Q: What does r²SCAN give for Pd4Zn3Al (space group I4/mmm)?
A: The density of states within about 0.2 eV of the Fermi energy is 0.348 states/eV per atom.

Q: What does LDA give for Ag3O2 (space group R-3m)?
A: The density of states within about 0.2 eV of the Fermi energy is 0.790 states/eV per atom.

Task: estimate the OFR2 result for NiCoCr4B4 (space group Pmmm) ((100) biaxial strain, ε = +2%).
Answer: density of states within about 0.2 eV of the Fermi energy 0.697 states/eV per atom

Task: estimate the BLYP result for Sr2IrPtSi2 (space group P-4m2).
Answer: density of states within about 0.2 eV of the Fermi energy 0.389 states/eV per atom, Hill shear modulus 27.61 GPa, E_Hill 64.80 GPa, C11 106.5 GPa, C12 36.22 GPa and C13 19.21 GPa

Task: estimate the GGA-PBEsol result for Mo3W2Ta3 (space group Immm) ([010] axis strained uniaxially by +1.6%).
Answer: density of states within about 0.2 eV of the Fermi energy 0.462 states/eV per atom, E(ε) − E(0) 3.662 meV/atom and uniaxial stress (tension positive) 4.647 GPa

Q: What does r²SCAN give for Ag3Cd (space group P63/mmc) ((0001) biaxial strain, ε = +1.5%)?
A: The density of states within about 0.2 eV of the Fermi energy is 0.255 states/eV per atom, the E(ε) − E(0) is 2.608 meV/atom and the average of the two in-plane principal stresses (tension taken as positive) is 1.761 GPa.

Task: estimate the GGA-PBEsol result for Co2Y3Si3 (space group C2/m).
Answer: density of states within about 0.2 eV of the Fermi energy 0.602 states/eV per atom

Task: estimate the BEEF-vdW result for CdHg2Te3 (space group P-3m1).
Answer: density of states within about 0.2 eV of the Fermi energy 0.625 states/eV per atom

Task: estimate the MS0 result for Al4GaLa2Si (space group Amm2) (remark: doubtful).
Answer: density of states within about 0.2 eV of the Fermi energy 0.274 states/eV per atom

Q: What does GGA-PBEsol give for VSn (space group I4/mmm)?
A: The density of states within about 0.2 eV of the Fermi energy is 0.764 states/eV per atom and the average Fermi velocity is 3.091 10⁵ m/s.

Task: estimate the optPBE-vdW result for L12 GaFe3 ([111] axis strained uniaxially by -1.5%).
Answer: density of states within about 0.2 eV of the Fermi energy 0.536 states/eV per atom, average Fermi velocity 2.728 10⁵ m/s, spin polarization near the Fermi level -25.22 %, largest on-site spin moment 2.348 μB, E(ε) − E(0) 2.569 meV/atom and uniaxial stress (tension positive) -4.283 GPa
Measurements on unstrained GaFe3 (Fm-3m) find an ordered moment of 2.5 μB (for Fe).

Task: estimate the AM05 result for ZrY2N3 (space group P-3m1).
Answer: density of states within about 0.2 eV of the Fermi energy 0.190 states/eV per atom

Task: estimate the GGA-PBEsol result for Cd4Cu2La3 (space group C2/m) (in the unit cell of La3Cu2Zn4).
Answer: density of states within about 0.2 eV of the Fermi energy 0.783 states/eV per atom

Q: What does PBEsol+SOC give for WHfSnS6 (space group P3m1)?
A: The density of states within about 0.2 eV of the Fermi energy is 0.208 states/eV per atom.

Q: What does HSE give for ZrTa3Pt2Ge4 (space group Cm) (-0.5% uniaxial strain along [001])?
A: The density of states within about 0.2 eV of the Fermi energy is 0.287 states/eV per atom, the E(ε) − E(0) is 0.173 meV/atom and the uniaxial stress (tension positive) is -0.672 GPa.

Task: estimate the v2-sregTM result for Ga4Mn3PdY2 (space group P-4m2).
Answer: density of states within about 0.2 eV of the Fermi energy 0.652 states/eV per atom, spin polarization near the Fermi level -8.05 % and largest on-site spin moment 3.597 μB